Q: What does r²SCAN give for Ba4Sb2O in I4mm?
A: The compression modulus is 35 GPa.

Task: estimate the r²SCAN+rVV10 result for potassium tetrasilicate wadeite.
Answer: average volume per atom 11.9 Å³/atom
Experiment gives it a volume of 12.00 Å³/atom (diffraction).

Task: estimate the r²SCAN result for TiFeSb in F-43m.
Answer: highest magnetic moment on any atom 2.04 μ_B, magnetization 0.21 T and absolute DOS spin polarization at EF 84 %

Task: estimate the r²SCAN result for Zr3O4 in I-4m2.
Answer: ΔHf -2.98 eV atom⁻¹

Task: estimate the r²SCAN result for Mg3HgB6O13 in R3m.
Answer: total magnetic moment per atom 0.00 μB/atom

Task: estimate the r²SCAN result for Co3Ir8Ge4 in P4/mmm.
Answer: shear modulus G 102 GPa and Young's modulus 269 GPa

Task: estimate the r²SCAN result for Na2MgHfTe4 in P2/m.
Answer: shear modulus G 21 GPa and Young's modulus 52 GPa

Q: What does r²SCAN+rVV10 give for Se2S7 in C2?
A: The ΔHf is 0.04 eV atom⁻¹.